Computed values

γ-Fe, -1% uniaxial strain along [110] by DFT (PBEsol) → calculated band gap 0.00 eV; vs lab value: unstrained Fe (gamma, Fm-3m): band gap 0 eV (metallic, no gap)
orthorhombic La6GaPb2 [Amm2, orthorhombic] by r2SCAN meta-GGA → formation energy -0.60 eV per atom
NbNi2CoAl2 [Pmma] by SevenNet-0 (machine-learned potential) (remark: without LO-TO splitting) → highest zone-center phonon 358 cm⁻¹
Ta7Mo [P4/mmm], +1% biaxial strain in the (001) plane by SevenNet-0 (machine-learned potential) → volume 18.0 Å³ per atom
monoclinic C5H13Cl3N2Zn [P21, monoclinic], at 4 GPa by HSE06+D3 → volume 9.2 Å³ per atom; vs lab value: C5H13Cl3N2Zn (P21) at ambient pressure: volume 11.21 Å³/atom (293 K, diffraction)
orthorhombic ordered Sn0.4Ge0.3Si0.3 [Imm2, orthorhombic], -4.5% biaxial strain in the (001) plane by MS2 → density of states within about 0.2 eV of the Fermi level 0.109 states/eV per atom, energy relative to the unstrained cell 40.02 meV/atom, mean in-plane stress, positive in tension -5.424 GPa
hexagonal Ti6GaSi [P-6m2, hexagonal] by HSE06 hybrid DFT (remark: doubtful: it includes the strain energy of another functional's geometry) → formation energy -0.42 eV per atom
rhombohedral Se [R-3m, rhombohedral], at 4 GPa by vdW-DF2 → volume 26.6 Å³ per atom; vs lab value: Se (P21/c) at ambient pressure: volume 28.47 Å³/atom (173 K, diffraction)